r2SCAN gives hexagonal close-packed lanthanum (remark: doubtful) a Fermi-surface average of v_F of 3.065 10⁵ m/s.
PBE gives KLaRu₂S₆ in No. 123 an electronic density of states near the Fermi level (within about 0.2 eV) of 0.803 states/eV per atom.
r2SCAN predicts that ZrWO₅ in No. 6 ((001) in-plane biaxial strain of +1%) has a lattice parameter a of 3.922 Å, a b-axis lattice constant of 3.832 Å, a lattice constant c of 6.535 Å, a volumetric mass density of 6.055 g/cc, a mean nearest-neighbour distance of 1.900 Å and a shortest center-to-vertex distance in the W coordination polyhedron of 1.791 Å.
PW91 predicts that ordered ScGa₀.₅Al₀.₅O₃ in No. 187 ((0001) in-plane biaxial strain of -3.6%) has a calculated lowest direct band-gap energy E_dir of 3.241 eV.
PBEsol predicts that a sheet of Ti2MoReSeS7 has a mean nearest-neighbour distance of 2.391 Å, a thickness d from the bottommost to the topmost atom of 3.278 Å, a lattice parameter a of 3.207 Å, a b-axis lattice constant of 11.15 Å and an average distance from the Ti site to its 6 nearest neighbors of 2.409 Å.
r2SCAN predicts that lanthanum fluoride in No. 221 has a cell volume per atom of 25.4 Å³ per atom. In the lab, LaF3 (P-3c1) shows a volume of 13.69 Å³/atom (diffraction).
LDA predicts that greenockite (cadmium sulfide) ((112̄0) in-plane biaxial strain of -1.2%) has a cell volume per atom of 23.5 Å³ per atom. Experiment gives unstrained CdS (P63mc) a volume of 25.12 Å³/atom (diffraction).
AM05+SOC predicts that Sb₂S₂Te in No. 139 (remark: doubtful) has an electronic density of states near the Fermi level (within about 0.2 eV) of 0.154 states/eV per atom.
LDA predicts that PdRu₃Si₄ in No. 38 has an electronic density of states near the Fermi level (within about 0.2 eV) of 0.473 states/eV per atom.
vdW-DF-C09 predicts that Nb2MnFe in P4/mmm has a net magnetization of 0.18 μ_B/atom.
LDA predicts that Sc₃GaO₆ in No. 146 (remark: doubtful) has a hole eff. mass (directional harmonic avg.) of 3.528 m_0.
PBEsol gives InScO3 in C2/m (at 5 GPa) a static dielectric constant of 17.1.
r2SCAN predicts that Heusler AuCuZn₂ in No. 225 has an electronic density of states near the Fermi level (within about 0.2 eV) of 0.228 states/eV per atom and a Fermi-surface average of v_F of 14.33 10⁵ m/s.
PBE gives La₂MgMoO₆ in No. 148 an electronic density of states near the Fermi level (within about 0.2 eV) of 0.467 states/eV per atom, a spin polarization around the Fermi energy of 100 % and a highest spin magnetic moment among all atomic sites of 1.517 μ_B.
PBEsol predicts that WC-type vanadium nitride in No. 187 (+1% [11̄00] uniaxial strain) has a lattice parameter a of 2.731 Å, a lattice constant c of 2.620 Å, a volumetric mass density of 6.413 g/cc, a mean nearest-neighbour distance of 2.043 Å, a shortest center-to-vertex distance in the V coordination polyhedron of 2.043 Å and a longest V–neighbour distance in the first coordination sphere of 2.052 Å. Measurements on unstrained VN (rock-salt (B1), Fm-3m) find a density of 6.13 g/cm³ (theoretical density from lattice constant).
PBE gives Sr₆N₂BiSb in No. 225 a lattice parameter a of 10.47 Å, a volumetric mass density of 5.115 g/cc and a mean nearest-neighbour distance of 2.835 Å.